With DFT (r2SCAN), we obtain for LaBiO₂Se [I4mm] a volume of 19.6 Å³/atom.

With optB88-vdW, we obtain for PbZn₃Te₄ [P4̄3m] (remark: doubtful: the pseudopotential, basis or grid may have caused an error) a lowest optical phonon at the zone centre (negative if imaginary) of -63.47 cm⁻¹.

Calculations on ordered BeZn₁.₅Cd₀.₅SeTe₂ [C2] (+2% uniaxial strain along [100], other dimensions held) with PET-OMat-S (machine-learned potential) (remark: without LO-TO splitting) yield a top optical phonon of 440 cm-1.

Calculations on Co₅Al₄Pb [P4/mmm] with MACE-MPA-0 (machine-learned potential) (remark: without LO-TO splitting) yield a top optical phonon of 349 cm-1.

Calculations on D022 vanadium trialuminide (-0.8% uniaxial strain along [100]) with DFT (r2SCAN) yield a lowest optical phonon at the zone centre (negative if imaginary) of 229.7 cm⁻¹.

Experiment gives Ba2ZnWO6 (Fm-3m) a volume of 13.37 Å³/atom (diffraction). Calculations on double perovskite barium zinc tungstate with DFT (PBEsol) yield a volume of 13.2 Å³/atom.

Calculations on Mn₂CoSn [F4̄3m] (+1.2% uniaxial strain along [111]) with MACE-MPA-0 (machine-learned potential) (remark: without LO-TO splitting) yield a top optical phonon of 205 cm-1.

With HISS, we obtain for ordered In₀.₂Ga₀.₈Sb [I4̄m2] a calculated smallest direct gap of 0.994 eV and a hole mass (harmonic mean over directions) of 0.110 m_e.

Calculations on Rb₄HgP₂ [R3̄m] with PET-OMAD-S (machine-learned potential) yield a bulk modulus of 16 GPa.

With DFT (LDA), we obtain for Ge3P4 [P-43m] (on the lattice of Si3P4) a density of states within about 0.2 eV of the Fermi level of 0.136 states/eV per atom.

With hybrid DFT (HSE06), we obtain for TaIrRhIn [I4̄m2] a density of states within about 0.2 eV of the Fermi level of 0.083 states/eV per atom.

With DFT (r2SCAN), we obtain for SrTiNb₂O₈ [C2/m] (on the lattice of SrGeNb2O8) a lowest optical phonon at the zone centre (negative if imaginary) of 30.27 cm⁻¹.

With DFT (r2SCAN), we obtain for ordered CaCu₂Te₁.₅Se₀.₅ [Cm] (at 6 GPa) a lowest optical phonon at the zone centre (negative if imaginary) of 41.92 cm⁻¹.

Calculations on CuAg₄In₃ [P6̄m2] with MS-B86bl (remark: doubtful) yield a density of states within about 0.2 eV of the Fermi level of 0.378 states/eV per atom.

Calculations on NaZnP [P6̄m2] with DSH yield a calculated band gap of 1.32 eV.

With hybrid DFT (HSE06), we obtain for ordered Mg₀.₂Zn₀.₈Se₀.₄S₀.₂Te₀.₄ [Cm] a volume of 25.4 Å³/atom.